Formula  Symmetry  System  Functional  Remark  Result  experiment
MgRh2AgB  P4/mmm  -  SevenNet-l3i5 (machine-learned potential)  -  bulk elastic modulus 143 GPa  -
MoTi2Mg  No. 123  -  r2SCAN  without LO-TO splitting  highest optical phonon frequency at Γ 294 cm^-1  -
ReO3-type ZrCaF6  -  +2.4% biaxial strain in the (001) plane  rMS-RPBEl  -  cell volume per atom 21 Å3/atom  -
IrCuK2H6  No. 164  +0.5% biaxial strain in the (0001) plane  HSE06  -  cell volume per atom 14 Å3/atom  -
η-Sn4Au  No. 68  -  PBEsol  -  cell volume per atom 25 Å3/atom  Sn4Au (Aea2): volume 24.84 Å³/atom (diffraction)
Nb5TaAs2P4  No. 44  -3% biaxial strain in the (001) plane, other dimensions held  r2SCAN  without LO-TO splitting  highest optical phonon frequency at Γ 416 cm^-1  -
BiAg2NaCl6  No. 146  -  PET-OMat-S (machine-learned potential)  -  formation energy -1.1 eV/atom  -
KInS2  P3m1  -  PBEsol  -  directionally averaged hole effective mass (harmonic mean) 0.871 mₑ  -
Zr2N2Te  No. 194  -  r2SCAN  -  density of states N(E) averaged over approximately EF ± 0.2 eV 0.091 states/eV per atom  -
Sc2Ni8AlIn  Immm  -  HSE06  -  calculated band gap 0.0 eV  -
LiNa3Cl2I2  No. 5  -  r2SCAN  -  avg. distance from Li to its 2 NNs 2.363 Å; avg. distance from Na to its 2 NNs 2.689 Å  -
Zr2LaSrO6  No. 121  on the lattice of SrLaTi2O6  r2SCAN  -  average nearest-neighbor distance ⟨dNN⟩ 2.086 Å; mean distance d_avg of the 6 nearest atoms from the Zr site 2.012 Å  -
CuTaTiC  No. 160  -  r2SCAN  -  calculated band gap 0.0 eV  -
Ca2CdH6  Fm-3m  -  PET-OMAD-S (machine-learned potential)  without LO-TO splitting  highest optical phonon frequency at Γ 1327 cm^-1  -
ScCsSe2  No. 160  -  PET-OMat-S (machine-learned potential)  -  minimum optical phonon frequency ω_min at the Γ point (imaginary modes negative) 57.11 cm^-1  -
In6Cu2YLa  No. 38  -  PET-MAD-S 1.6 (machine-learned potential)  -  bulk elastic modulus 74 GPa  -